TlHgCl3 (Pnma) / PBE (remark: it relaxed far from the starting structure) / average volume per atom: 32.7 A^3/atom
neodymium orthoferrite perovskite / vdW-DF2 / average volume per atom: 12.8 A^3/atom [expt.: volume 11.82 Å³/atom (293 K, diffraction)]
Pd2ZrGa (Fm-3m) / HSE06+D3 / average volume per atom: 15.7 A^3/atom
Ca3Al2Si3O12 (Ia-3d) / B3LYP / average volume per atom: 10.6 A^3/atom [expt.: volume 10.39 Å³/atom (293 K, diffraction)]
tetragonal pentavanadium trisilicide / r2SCAN+rVV10 / average volume per atom: 12.8 A^3/atom [expt.: volume 13.21 Å³/atom (diffraction)]
ferroelectric lithium tantalate / optB88-vdW / average volume per atom: 10.7 A^3/atom [expt.: volume 10.56 Å³/atom (diffraction)]
orthorhombic calcium silicon nitride / r2SCAN0 / average volume per atom: 11.9 A^3/atom [expt.: volume 12.11 Å³/atom (150 K, diffraction)]
D03 triiron silicide / LDA / average volume per atom: 10.2 A^3/atom [expt.: volume 11.24 Å³/atom (diffraction)]